{"compound": "InNa", "space_group": "Fd-3m, no. 227", "method": "PET-OMat-S (machine-learned potential)", "remark": "without LO-TO splitting", "highest Γ-point phonon frequency [cm-1]": 161}
{"compound": "FeSi-type CoGe", "system": "at 5 GPa", "method": "DFT (LDA)", "remark": "without LO-TO splitting", "highest Γ-point phonon frequency [cm-1]": 313}
{"compound": "InScN2", "space_group": "R-3m, no. 166", "system": "at 6 GPa", "method": "PET-MAD-S 1.6+D3(BJ) (machine-learned potential)", "remark": "without LO-TO splitting", "highest Γ-point phonon frequency [cm-1]": 640}
{"compound": "AuAg3Sn4", "space_group": "P2/m", "method": "PW91", "remark": "without LO-TO splitting", "highest Γ-point phonon frequency [cm-1]": 183}
{"compound": "Hf3TiS4Se4", "space_group": "P3m1", "method": "PBE+D3(BJ)", "remark": "without LO-TO splitting", "highest Γ-point phonon frequency [cm-1]": 322}
{"compound": "hexagonal-diamond Ge", "space_group": "P6_3/mmc, no. 194", "observed": "highest zone-centre phonon = 299 cm⁻¹ (4-layer polytype, powder, Raman)", "method": "DFT-PBE", "remark": "without LO-TO splitting", "highest Γ-point phonon frequency [cm-1]": 284}
{"compound": "MnCo2", "space_group": "I4/mcm, no. 140", "method": "PET-OMat-S (machine-learned potential)", "remark": "without LO-TO splitting", "highest Γ-point phonon frequency [cm-1]": 333}
{"compound": "GeSi7", "space_group": "P-4m2", "system": "-1% biaxial strain in the (001) plane", "method": "Tersoff (force field)", "remark": "without LO-TO splitting", "highest Γ-point phonon frequency [cm-1]": 537}
{"compound": "ZrHf", "space_group": "Pm-3m, no. 221", "method": "DFT-PBEsol", "remark": "without LO-TO splitting", "highest Γ-point phonon frequency [cm-1]": 160}
{"compound": "SnMgAs2", "space_group": "Ima2, no. 46", "method": "MACE-MPA-0 (machine-learned potential)", "remark": "without LO-TO splitting", "highest Γ-point phonon frequency [cm-1]": 293}
{"compound": "Co2NCl", "space_group": "P3m1, no. 156", "method": "PET-OMat-S (machine-learned potential)", "remark": "without LO-TO splitting", "highest Γ-point phonon frequency [cm-1]": 586}
{"compound": "Ti2LaKO6", "space_group": "Amm2, no. 38", "system": "biaxially strained by +1% in the (001) plane", "method": "DFT-PBEsol", "remark": "without LO-TO splitting", "highest Γ-point phonon frequency [cm-1]": 704}
{"compound": "rutile TiO2", "space_group": "P4_2/mnm, no. 136", "system": "biaxially strained by -1.5% in the (100) plane", "observed": "unstrained TiO2 (rutile, P42/mnm): highest zone-centre phonon = 826 cm⁻¹ (Raman)", "method": "GFN1-xTB (tight binding)", "remark": "without LO-TO splitting", "highest Γ-point phonon frequency [cm-1]": 677}
{"compound": "wurtzite SiGe", "space_group": "P6_3mc, no. 186", "observed": "Si0.5Ge0.5 (diamond-type random alloy, Fd-3m): highest zone-centre phonon = 490 cm⁻¹ (film, 300 K, Raman scattering)", "method": "WC", "remark": "without LO-TO splitting", "highest Γ-point phonon frequency [cm-1]": 407}
{"compound": "In2TeSe", "space_group": "R3m", "method": "PBE+D3(BJ)", "remark": "without LO-TO splitting", "highest Γ-point phonon frequency [cm-1]": 209}
{"compound": "CoFeMn", "space_group": "P3m1, no. 156", "method": "MACE-MPA-0 (machine-learned potential)", "remark": "without LO-TO splitting", "highest Γ-point phonon frequency [cm-1]": 217}
{"compound": "rosiaite-type PbSb2O6", "system": "at 6 GPa", "method": "DFT-PBE", "remark": "without LO-TO splitting", "highest Γ-point phonon frequency [cm-1]": 647}
{"compound": "Cd3Se2Te", "space_group": "P3m1", "system": "+2% biaxial strain in the (0001) plane", "method": "DFT-r2SCAN", "remark": "without LO-TO splitting", "highest Γ-point phonon frequency [cm-1]": 185}
{"compound": "4H-SiC", "system": "biaxially strained by +1.5% in the (0001) plane", "observed": "unstrained SiC (3-layer polytype, F-43m): highest zone-centre phonon = 795 cm⁻¹ (Raman)", "method": "PET-OMat-S (machine-learned potential)", "remark": "without LO-TO splitting", "highest Γ-point phonon frequency [cm-1]": 883}
{"compound": "HfZrSi2O8", "space_group": "I-4m2", "system": "at 6 GPa", "observed": "HfZrSi2O8 (alloy, I41/amd) at ambient pressure: highest zone-centre phonon = 1014 cm⁻¹ (Raman spectroscopy)", "method": "MACE-MPA-0 (machine-learned potential)", "remark": "without LO-TO splitting", "highest Γ-point phonon frequency [cm-1]": 995}
{"compound": "NaAsNI", "space_group": "R3m, no. 160", "method": "PET-MAD-S 1.6 (machine-learned potential)", "remark": "without LO-TO splitting", "highest Γ-point phonon frequency [cm-1]": 385}
{"compound": "MgCd2S2Se", "space_group": "P3m1", "system": "-2.4% biaxial strain in the (11-20) plane", "method": "MACE-MPA-0 (machine-learned potential)", "remark": "without LO-TO splitting", "highest Γ-point phonon frequency [cm-1]": 335}
{"compound": "Ge3Si", "space_group": "P-6m2, no. 187", "system": "+3% uniaxial strain parallel to [0001]", "method": "GFN1-xTB (tight binding)", "remark": "without LO-TO splitting", "highest Γ-point phonon frequency [cm-1]": 322}
{"compound": "skutterudite IrSb3", "system": "-2.4% uniaxial strain parallel to [111]", "method": "DFT-r2SCAN", "remark": "without LO-TO splitting", "highest Γ-point phonon frequency [cm-1]": 216}